DFT results

MgCdZnTe3 [P3m1]
functional: DFT (PBE)
lowest optical phonon at the zone centre (negative if imaginary): 29.68 cm⁻¹

Sn1 Te4 Ti1 [P2/m]
functional: DFT-LDA
remark: doubtful: it includes the strain energy of another functional's geometry
formation energy: -0.36 eV/atom

sphalerite zinc(II) selenide
functional: DFT (PBE)
volume: 23.5 Å³/atom
experiment: volume = 22.55 Å³/atom (diffraction)

In2GeSnO7 [Cm]
functional: r2SCAN meta-GGA
hole mass (harmonic mean over directions): 2.093 m_e

KGeI3 [Pm-3m]
functional: r2SCAN+D3(BJ)
mean electron effective mass: 0.07 m_e

Se1 Te1 W1, ultrathin sheet, -0.5% uniaxial strain along the shortest lattice vector
functional: r2SCAN meta-GGA
energy relative to the unstrained cell: 0.284 meV/atom
uniaxial stress, positive in tension: -0.546 N/m

Nb1 S1 Se1, ultrathin sheet, under an in-plane biaxial strain of +1%
functional: PET-OMAD-S (machine-learned potential)
energy relative to the unstrained cell: 2.120 meV/atom
mean in-plane stress, positive in tension: 1.025 N/m

Ir1 Mn1 Si1 [Pnma]
functional: MACE-MPA-0 (machine-learned potential)
volume: 14.0 Å³/atom

Mo3 S4 Te2, ultrathin sheet
functional: DFT (PBE)
remark: doubtful
ionization energy: 4.82 eV

Nb3AlC2 [P63/mmc]
functional: r2SCAN meta-GGA
density: 6.795 g/cm³
mean distance to the nearest neighbour: 2.305 Å
lattice constant a: 3.115 Å
lattice constant c: 19.18 Å
mean distance from the Nb site to its first shell of neighbours: 2.207 Å

tantalum(IV) sulfide, ultrathin sheet
functional: DFT-LDA
work function: 6.07 eV

C1 Ge2 [P3m1]
functional: DFT (PBEsol)
density of states within about 0.4 eV of the Fermi level: 0.148 states/eV per atom

MnFePtNi9 [P3m1]
functional: DFT (PBE)
density of states within about 0.4 eV of the Fermi level: 1.123 states/eV per atom
spin polarisation near the Fermi level: -43.11 %
largest spin moment on one atom: 3.422 μB

Pb4 Sn1 Te5 [I4/mmm]
functional: revTPSS
hole mass (harmonic mean over directions): 0.135 m_e

S2 Sb2 Te1 [I4/mmm], at a pressure of 4 GPa
functional: DFT (PBEsol)
lowest optical phonon at the zone centre (negative if imaginary): -43.07 cm⁻¹

Ge1 Sb3 Sc1 Sn1 Te8 [Pm]
functional: PET-OMat-S (machine-learned potential)
volume: 32.4 Å³/atom

Pt2 S2 Se1 Te1 [C2/m]
functional: r2SCAN+D3(BJ)
volume: 21.8 Å³/atom

cubic perovskite calcium titanium oxide
functional: DFT (PBE)
bulk modulus: 176 GPa
experiment: CaTiO3 (perovskite, Pnma): bulk modulus = 177 GPa (adiabatic)

Au1 Ge2 Pt1 Zn2 [R3m]
functional: DFT (PBEsol)
lattice constant a: 4.218 Å
lattice constant c: 20.93 Å
density: 10.32 g/cm³
mean distance to the nearest neighbour: 2.557 Å

As1 Hg1 Se2 [R-3m]
functional: PET-OMat-S (machine-learned potential)
volume: 23.9 Å³/atom

Au1 In2 Ni1 Pd2 [P3m1]
functional: BLYP
formation energy: -0.24 eV/atom

AuCu3-type lanthanum tristannide, +1.5% strain applied along the [001] axis
functional: DFT (PBEsol)
remark: doubtful
density of states within about 0.2 eV of the Fermi level: 0.598 states/eV per atom
mean Fermi velocity: 6.094 10⁵ m/s

Al1 As4 In5 P2 [Pmm2]
functional: r2SCAN meta-GGA
formation energy: -0.42 eV/atom

HfW2N3 [P2/m], at 2.5 GPa
functional: DFT (PBE)
lattice constant a: 5.267 Å
lattice constant b: 3.072 Å
lattice constant c: 7.903 Å
density: 15.28 g/cm³
mean distance to the nearest neighbour: 2.158 Å
shortest distance from Hf to its first shell of neighbours: 2.210 Å

Nb1 W4 [I4/mmm]
functional: PET-OMat-S (machine-learned potential)
lowest optical phonon at the zone centre (negative if imaginary): 104.5 cm⁻¹

B8 Eu1 Ni2 Tb1 [I4/mmm]
functional: PBE+U
volume: 10.4 Å³/atom

AlB5N3P3 [C2]
functional: PET-OMat-S+D3(BJ) (machine-learned potential)
lowest optical phonon at the zone centre (negative if imaginary): -53.24 cm⁻¹

Hf7V [P-6m2]
functional: DFT (PBE)
remark: doubtful
density of states within about 0.2 eV of the Fermi level: 1.228 states/eV per atom

Cd4 S1 Se2 Te1 [Cm]
functional: DFT (PBE)
computed smallest direct gap: 0.406 eV

Au1 Cu5 Sn6 [P-3m1], -0.75% strain applied along the [0001] axis
functional: r2SCAN meta-GGA
mean transverse strain: 0.184 %

Zn2GeTe3 [P3m1]
functional: r2SCAN+rVV10
computed band gap: 0.89 eV

Nb3PtSi4 [Pm]
functional: r2SCAN meta-GGA
density of states within about 0.2 eV of the Fermi level: 0.449 states/eV per atom